According to HSE06@PBE, the (11-20) surface of ferroelectric LiNbO3 (R3c) (10.4 Å film) has a calculated smallest direct gap of 5.048 eV. Measurements on bulk LiNbO3 (R3c) find a smallest direct gap of 4.3 eV (single crystal, 298 K, direct transition).
According to PBEsol, the MnP-type NiSi (001) surface (11.2 Å thick layer) has a work function of 4.5 eV. Experimentally, NiSi (Pnma) has a work function of 4.7 eV.
At the PBEsol level, the ordered Ba0.5Sr0.5Si2 (100) surface (I-4m2, #119) (4.5 Å thick layer) shows a mean distance to the nearest neighbour of 2.600 Å, a distance between the film's outermost nuclei of 3.494 Å and a shortest distance between two atoms of 2.330 Å.
According to PBE+SOC, a 2D sheet of 2H-WTe2 (2 monolayers) has an ionization potential of 4.4 eV.
At the PBE level, the W2MoSi6 (100) surface (C2/m, #12) (11.8 Å thick layer) shows a surface energy of 2.4 J/m².
At the PBEsol level, a neutral Ru-on-Te antisite in RuTe2 (Pa-3) (24-atom cell) shows a net spin moment of the cell of 1.926 μB and a largest spin moment on one atom of 0.902 μB.
According to PBEsol, MgPb4SnSe4S2 (P2/m, #10) (remark: doubtful: it includes the strain energy of another functional's geometry) has a formation energy of -0.6 eV per atom.
At the MACE-MPA-0 (machine-learned potential) level, K4ZnAs2 (R-3m) shows a volume of 37 Å³ per atom. Experiment gives it a volume of 36.67 Å³/atom (293 K, diffraction).
According to PBE, the InCl (001) surface (Cmcm, #63) (6.8 Å thick layer) has an electron affinity of 3.1 eV.
At the PBEsol level, a (001) slab of high-temperature clinoenstatite (MgSiO3) (C2/c, #15) (7.4 Å thick layer) shows a surface energy of 1.3 J/m².
According to PBE, the (111) surface of Pt3Au (Pm-3m) (11.6 Å film) has a surface energy of 1.2 J/m².
At the PET-MAD-S 1.6 (machine-learned potential) level, Y on the Hf site in HfB2 (P-3m1, #164) (1-in-18 replacement) shows a substitution energy of 1.6 eV.
According to PBEsol, the PdNiSi2 (001) surface (P21/m, #11) (11.7 Å thick layer) has a work function of 4.6 eV.
At the PBE+D3(BJ) level, a sheet of Bi2Te3 (R-3m) (3 layers) shows a cleavage energy of 0.5 J/m².
According to PBE+D3(BJ), Bi substituting for Te (site 3 of 4) in Mo4SSe3Te4 (P3m1) (1 in 12) (remark: doubtful) has a net spin moment of the cell of 0.366 μB and a largest spin moment on one atom of 0.059 μB.
At the PBEsol level, the c-Si (001) surface (H-terminated 21.8 Å slab) shows a distance between the film's outermost nuclei other than H of 20.34 Å and a shortest distance between two atoms other than H of 2.342 Å.
According to RPBE, the orthorhombic NiGe (001) surface (11.5 Å thick layer) has a work function of 4.1 eV.
According to revPBE, RuIr (R-3m, #166) (remark: doubtful: it includes the strain energy of another functional's geometry) has a formation energy of 0.0 eV per atom.
According to PBEsol, the (110) surface of W3Mo2 (C2/m) (12.6 Å film) has a work function of 4.3 eV.
At the PBE+D3(BJ) level, As substituting for S (site 1 of 2) in 4H-SnS2 (P63mc) (25% As) shows a lattice constant a of 3.613 Å, a lattice constant c of 12.13 Å, a mean distance from the doped site to its 3 nearest neighbours of 2.804 Å and a change in volume per atom of 1.595 %.
According to r2SCAN, the YTiSi (100) surface (P4/nmm, #129) (10.1 Å thick layer) has a density of states within about 0.2 eV of the Fermi level of 0.553 states/eV per atom, a spin polarisation near the Fermi level of -14.28 % and a largest spin moment on one atom of 0.899 μB.
At the PBE level, the Na4ZrCO6 (100) surface (C2, #5) (9.3 Å thick layer) shows a calculated band gap of 2.8 eV.
According to AM05, a neutral Hf vacancy defect in ordered Hf0.5Zr0.5O2 (P-4m2, #115) (24-atom supercell) has a net spin moment of the cell of 4 μB and a largest spin moment on one atom of 0.658 μB.
At the optB86b-vdW level, a sheet of Zr2Se3S (Cm) (1 layer) shows an ionization potential of 5.8 eV.
According to MACE-MPA-0 (machine-learned potential), ordered EuPtAl2.5Ga0.5 (Amm2, #38) has a volume of 20 Å³ per atom.
According to PBE, Zn5CdS6 (P31m, #157) has a highest zone-centre vibration of the computed cell of 318.8 cm⁻¹ and an energy of mixing from CdS and ZnS in the P63mc structure of 6.330 meV/atom.
According to PBE, the Y2PtZn (110) surface (P4/mmm, #123) (7.5 Å thick layer) has a mean distance to the nearest neighbour of 2.970 Å, a distance between the film's outermost nuclei of 4.991 Å and a shortest distance between two atoms of 2.855 Å.
According to HSE06@PBE, the (0001) surface of hexagonal Na3P (P63/mmc) (13.2 Å film) (remark: doubtful: the k-mesh, or the interpolation on it, may be too coarse) has an electron affinity of 2.0 eV.
At the PBE level, PbMg3Se2Te2 (R3m, #160) shows a lattice constant a of 4.163 Å and a lattice constant c of 41.39 Å.
According to PBE, a (001) thin film of Au2Al (approximately 9 Å thick, with Ga on the outermost Au sites) has a calculated band gap of 0.0 eV.
According to r2SCAN+D3(BJ), a 2D sheet of rhombohedral Bi2Se3 (2 monolayers) has a mean distance to the nearest neighbour of 2.895 Å, a height between the outermost atoms of 16.78 Å and a mean spacing of the layers of 9.794 Å.
According to PBEsol, MgGeN2 (R3m, #160) (remark: without LO-TO splitting) has a highest zone-center phonon frequency of 822 cm⁻¹.